Calculated properties

formula  symmetry  case  lab value  functional  remark  ω<sub>max</sub>(Γ) [cm⁻¹]
Ba<sub>2</sub>ScTaO<sub>6</sub>  No. 123  biaxially strained by -1.2% in the (001) plane  -  r2SCAN  without LO-TO splitting  738
TaNb3P4  Pm  -  -  PBE  without LO-TO splitting  424
Nb6CoCu  Pm-3  -  -  MACE-MPA-0 (machine-learned potential)  without LO-TO splitting  251
hcp Ni  P63/mmc  -  -  SevenNet-0 (machine-learned potential)  without LO-TO splitting  324
Fe<sub>3</sub>IrPtNi  No. 99  -  -  SevenNet-l3i5 (machine-learned potential)  not the ground state; without LO-TO splitting  355
SnSiO<sub>4</sub>  No. 109  -  -  MACE-MPA-0+D3(BJ) (machine-learned potential)  without LO-TO splitting  866
tungsten(IV) telluride  -  two-dimensional (2D) nanosheet  -  r2SCAN  without LO-TO splitting  245
β-gallium monosulfide  No. 194  biaxially strained by +3% in the (0001) plane  unstrained GaS (β, P63/mmc): highest zone-centre phonon 360.7 cm⁻¹ (298 K, A1g mode, Raman)  PBE+D3(BJ)  without LO-TO splitting  339
MnPtAs  F-43m  -  -  r2SCAN  without LO-TO splitting  198
hcp elemental ruthenium  No. 194  biaxially strained by +1% in the (0001) plane  -  CHGNet 0.3.0 (machine-learned potential)  without LO-TO splitting  127
rock salt zirconium(III) nitride  -  -  -  rev-vdW-DF2  without LO-TO splitting  494
wurtzite aluminium nitride  No. 186  under uniaxial strain of +2% in the [11-20] direction  AlN (F-43m): highest zone-centre phonon 646 cm⁻¹ (film, infrared spectroscopic ellipsometry)  PBEsol  without LO-TO splitting  710
3C-carborundum  -  under uniaxial strain of -1% in the [001] direction  unstrained SiC (3C (zinc blende), F-43m): highest zone-centre phonon 797.5 cm⁻¹ (292 K, FTIR reflectance)  SCAN  without LO-TO splitting  795
Ru<sub>3</sub>CN<sub>2</sub>  No. 38  -  -  PET-OMat-S (machine-learned potential)  without LO-TO splitting  691
SnSi<sub>7</sub>  No. 215  under uniaxial strain of +1.5% in the [110] direction, other dimensions fixed  -  PBEsol  without LO-TO splitting  468
wurtzite gallium monophosphide  -  under uniaxial strain of +1.5% in the [1-100] direction  unstrained GaP (zinc blende, F-43m): highest zone-centre phonon 367 cm⁻¹ (Raman spectroscopy)  PBEsol  without LO-TO splitting  365